HSE run on ScGaAl2N4 (P-42m), +1.2% biaxial strain in the (001) plane finished: calculated E_g^dir = 4.630 eV
r²SCAN run on anatase TiO2 (I41/amd), at 3 GPa finished: calculated E_g^dir = 2.873 eV [experimental value: TiO2 (anatase, I41/amd) at ambient pressure: smallest direct gap = 3.5 eV]
GW (G0W0 from PBE) run on rutile GeO2 (P42/mnm, no. 136) finished: calculated E_g^dir = 3.631 eV [experimental value: band gap = 4.68 eV (rutile, 10 K, optical absorption)]
HSE06@PBE run on zinc blende CdTe, +1% (001) biaxial strain finished: calculated E_g^dir = 1.385 eV [experimental value: unstrained CdTe (zincblende, F-43m): band gap = 1.49 eV (298 K, direct)]
HSE06@PBE run on zircon-type LuPO4 finished: calculated E_g^dir = 7.996 eV [experimental value: band gap = 8.27 eV (approximate)]
GW (G0W0 from PBEsol) run on rhombohedral B1 Ga1 P2 (R3m, no. 160), +3% (0001) biaxial strain finished: calculated E_g^dir = 1.680 eV
PBE0@PBE run on cubic Li3Sb, -1.6% [110] uniaxial strain finished: calculated E_g^dir = 3.826 eV [experimental value: Li3Sb (Fm-3m): smallest direct gap = 3.1 eV (film, optical)]
HSE06@PBE run on orthorhombic C1 Li1 (Immm, no. 71) finished: calculated E_g^dir = 4.704 eV
GW (G0W0 from PBEsol) run on tetragonal K1 Li1 Te1 (P4/nmm, no. 129), external pressure of 2 GPa finished: calculated E_g^dir = 4.158 eV
PW91 run on tetragonal Ba1 Cu2 Se2 (I4/mmm, no. 139) finished: calculated E_g^dir = 0.506 eV [experimental value: Ba1 Cu2 Se2 (Pnma): optical gap = 1.8 eV (roughly, at room temperature, by optical transmission and diffuse reflectance, on a polycrystal)]
LAK run on rhombohedral ordered Al0.5Ga0.5N (R-3m, no. 166) finished: calculated E_g^dir = 3.896 eV
HSE06@PBE run on InAlN2 (R3m) finished: calculated E_g^dir = 1.929 eV [experimental value: Al0.5In0.5N (alloy, wurtzite, P63mc): optical gap = 2.56 eV (film, sputtered on sapphire, degenerate n-type 10^20-10^21 cm-3, Burstein-Moss shifted)]
GLLB-SC run on β-cristobalite SiO2 (I-42d, no. 122), +2.25% (001) biaxial strain finished: calculated E_g^dir = 10.26 eV [experimental value: unstrained SiO2 (P42/mnm): optical gap = 8.75 eV (single crystal, 290 K, optical absorption threshold)]
B3LYP run on hexagonal diamond Si (P63/mmc, no. 194), +3% (10-10) biaxial strain finished: calculated E_g^dir = 2.155 eV [experimental value: unstrained Si (phase not stated): smallest direct gap = 3.4 eV (4.2 K, at Γ point)]
GLLB-SC run on trigonal C1 Si1 (P3m1, no. 156), -1% [1-100] uniaxial strain finished: calculated E_g^dir = 2.693 eV [experimental value: unstrained C1 Si1 (cubic, F-43m): smallest direct gap = 6.0 eV (300 K)]
PBE0 run on B1 BaSe, uniaxially strained by -3% along [111], zero transverse strain finished: calculated E_g^dir = 3.671 eV [experimental value: unstrained BaSe (NaCl type, Fm-3m): smallest direct gap = 3.66 eV (single crystal, 2 K, direct gap at X point)]
vdW-DF-cx run on zinc blende InP (F-43m, no. 216), (110) plane strained biaxially by +2%, remaining dimensions unchanged finished: calculated E_g^dir = 0.240 eV [experimental value: unstrained InP (sphalerite, F-43m): band gap = 1.35 eV (at Γ)]
WC run on zinc blende BeSe finished: calculated E_g^dir = 4.245 eV [experimental value: smallest direct gap = 5.5 eV (zincblende, direct gap at zone centre)]
PBE+D3(BJ) run on cristobalite-like BPO4, external pressure of 3 GPa finished: calculated E_g^dir = 8.102 eV
DFT-LDA run on rhombohedral Na1 O2 Tl1 (R-3m, no. 166), external pressure of 1.5 GPa finished: calculated E_g^dir = 0.753 eV
GW (G0W0 from PBE) run on trigonal La1 O3 Y1 (P3m1, no. 156), external pressure of 6 GPa finished: calculated E_g^dir = 6.234 eV
GW (G0W0 from PBE) run on anatase HfO2 (I41/amd) finished: calculated E_g^dir = 6.639 eV [experimental value: HfO2 (phase not stated): smallest direct gap = 5.9 eV]
GW (G0W0 from PBE) run on B1 CaSe, +3% [001] uniaxial strain finished: calculated E_g^dir = 4.616 eV [experimental value: unstrained CaSe (NaCl type, Fm-3m): smallest direct gap = 4.9 eV (single crystal, 2 K, direct gap at X point)]
vdW-DF-C09 run on rhombohedral Bi1 Li1 Se2 (R-3m, no. 166) finished: calculated E_g^dir = 0.969 eV
PBE0 run on trigonal Al1 N3 Sc1 Y1 (P3m1, no. 156) finished: calculated E_g^dir = 3.307 eV
HSE run on zinc blende BN, -3% [110] uniaxial strain finished: calculated E_g^dir = 10.08 eV [experimental value: BN (hexagonal (layered), P63/mmc): smallest direct gap = 6.42 eV (film, 300 K, photocurrent excitation spectroscopy)]
HSE run on CdAs2O6 (P-31m), at 6 GPa finished: calculated E_g^dir = 4.503 eV
GGA-PBE run on tetragonal H4 Na2 Pt1 (I4/mmm, no. 139), (001) plane strained biaxially by +2%, remaining dimensions unchanged finished: calculated E_g^dir = 2.198 eV
PBEsol+D3(BJ) run on GaAl2P3 (Imm2) finished: calculated E_g^dir = 1.748 eV
HSE run on cubic Ca1 F2 (Fm-3m, no. 225), external pressure of 4 GPa finished: calculated E_g^dir = 10.04 eV [experimental value: Ca1 F2 (Fm-3m) at ambient pressure: smallest direct gap = 12.1 eV (far-UV reflectance)]
HSE run on zinc blende BP, external pressure of 8 GPa finished: calculated E_g^dir = 4.463 eV [experimental value: BP (F-43m): smallest direct gap = 4.25 eV (film, photo- and electroreflectance)]
HSE06+D3(BJ) run on trigonal Al1 Ga2 N3 (P3m1, no. 156) finished: calculated E_g^dir = 3.656 eV [experimental value: Al1 Ga2 N3 (alloy, P63mc): band gap = 4.09 eV (film, photoluminescence peak)]